Calculated properties

1. Ti2PtSiGe (space group I4/m): HSEsol calculated band gap 0.00 eV
2. Nb5CuAl4 (space group P4/mmm, no. 123), (110) biaxial strain, ε∥ = +1.6%, ε⊥ = 0: optPBE-vdW density of states within about 0.2 eV of the Fermi level 0.630 states/eV per atom, energy relative to the unstrained cell 7.162 meV/atom, mean in-plane stress, positive in tension 4.361 GPa
3. Fe3Ir (space group P4/mmm), +3.6% biaxial strain in the (001) plane, other dimensions held: TM (remark: doubtful) mean Fermi velocity 3.639 10⁵ m/s
4. C2H6O6 (space group P21/c, no. 14): rVV10 calculated band gap 3.66 eV
5. Zr2Si (space group P4/nmm): DFT-PBEsol volume 19.1 Å³ per atom; vs observed: Zr2Si (I4/mcm): volume = 19.39 Å³/atom (diffraction)
6. Ba2UCdO6 (space group Fm-3m, no. 225): MACE-MPA-0 (machine-learned potential) volume 16.8 Å³ per atom
7. PtCu3 (space group Pm-3m): WC density of states within about 0.2 eV of the Fermi level 0.485 states/eV per atom
8. Co4Rh (space group I4/m), at 4 GPa: DFT-r2SCAN volume 11.4 Å³ per atom
9. YCsO2 (space group P63/mmc, no. 194): DFT-HSE06 calculated smallest direct gap 2.677 eV, median energy of the optical transitions 11.23 eV
10. LaTiAl2O6 (space group P4/mmm, no. 123): DFT-r2SCAN density 5.560 g/cm³, mean distance to the nearest neighbour 1.975 Å, lattice constant a 3.709 Å, lattice constant c 7.309 Å, mean distance from the Ti site to its 12 nearest neighbours 2.563 Å
11. MnNi6Ga (space group P4/mmm, no. 123), uniaxially strained by -1.6% along [001]: DFT-PBEsol magnetic moment 0.63 μB per atom
12. C18H22Al2O4Se2 (space group P-1, no. 2), under an applied pressure of 2 GPa: r2SCAN+rVV10 calculated smallest direct gap 3.784 eV
13. PtZn8 (space group I4/mmm, no. 139): DFT-r2SCAN bulk modulus 114 GPa
14. Tl3CdBi (space group P21/m, no. 11): BEEF-vdW (remark: doubtful) density of states within about 0.2 eV of the Fermi level 0.478 states/eV per atom
15. Zr2IrCo (space group R-3m, no. 166): DFT-r2SCAN volume 17.3 Å³ per atom
16. Ba4CaO5 (space group I4/m): DFT-HSE06 density 5.651 g/cm³, mean distance to the nearest neighbour 2.566 Å, lattice constant a 8.521 Å, lattice constant c 5.419 Å, mean distance from the Ca site to its 6 nearest neighbours 2.548 Å